| formula | space group | case | method | remark | result | measured |
|---|---|---|---|---|---|---|
| PbCd₂Te₃ | Pmn2₁ | - | GW (G0W0 from r²SCAN) | - | theoretical band gap 1.8 eV | - |
| Cs2LiAlCl6 | Fm-3m | +0.75% biaxial strain in the (111) plane | PET-OMAD-S+D3(BJ) (machine-learned potential) | - | volume 24 Å³ per atom | - |
| TiAgCu4 | F-43m | - | HSE06 hybrid DFT | - | bulk modulus 133 GPa | - |
| osmium tetraphosphide | C222₁ | - | DFT-LDA | - | volume 15 Å³ per atom | - |
| InAl₂PAs₂ | Cm | - | PET-OMat-S (machine-learned potential) | - | lowest optical phonon at the zone centre (negative if imaginary) 69.49 cm⁻¹; mean lattice thermal conductivity at 300 K 19.22 W/(m K); mean lattice thermal conductivity at 300 K with a single isotope of each element 19.25 W/(m K) | - |
| BaHfN₂ | I4̄2d | - | mBEEF | - | theoretical smallest direct gap 2.940 eV | BaHfN2 (P4/nmm): smallest direct gap 2.18 eV (298 K, diffuse reflectance) |
| AlSiS | R3̄m | -0.75% (0001) biaxial strain | DFT-LDA | - | energy relative to the unstrained cell 1.076 meV/atom; mean in-plane stress, positive in tension -1.120 GPa | - |
| Rh₂Al₃ | I4/mmm | - | HSE06 hybrid DFT | - | density of states within about 0.2 eV of the Fermi level 0.456 states/eV per atom | - |
| Ti3Mo2Si3C8 | P3m1 | - | DFT-LDA | - | density of states within about 0.4 eV of the Fermi level 0.357 states/eV per atom | - |
| CdIn₄P₄Se | R3m | +3.6% [11̄00]/[112̄0] shear strain | r²SCAN+D3(BJ)-ATM | - | energy relative to the unstrained cell 3.560 meV/atom; shear stress 1.217 GPa | - |
| Pb₂Se₃S | Fmm2 | - | DFT (PBEsol) | - | highest zone-centre vibration of the computed cell 357.5 cm⁻¹ | - |
| Ca₂AsPS₆ | R3 | - | rVV10 | - | hole mass (harmonic mean over directions) 1.638 m_e; shear modulus (Hill average) 14.89 GPa; Young's modulus (Hill average) 37.48 GPa; highest zone-centre vibration of the computed cell 530.8 cm⁻¹; energy of mixing from CaPS3 and CaAsS3 in the R-3 structure 3.332 meV/atom; Poisson's ratio (Hill average) 0.259 | - |
| NaAu₃SnTe₄ | P4̄3m | - | SevenNet-l3i5 (machine-learned potential) | without LO-TO splitting | top optical phonon 172 cm⁻¹ | - |
| Zr₄Ta₃TiGe₄ | I4̄2m | - | r2SCAN meta-GGA | - | density of states within about 0.4 eV of the Fermi level 0.486 states/eV per atom | - |
| InSb₂S | P1̄ | - | DFT (PBEsol) | - | lowest optical phonon at the zone centre (negative if imaginary) 40.28 cm⁻¹ | - |
| BaBO₃ | P1 | - | GW (G0W0 from HSE06) | - | theoretical smallest direct gap 6.868 eV | - |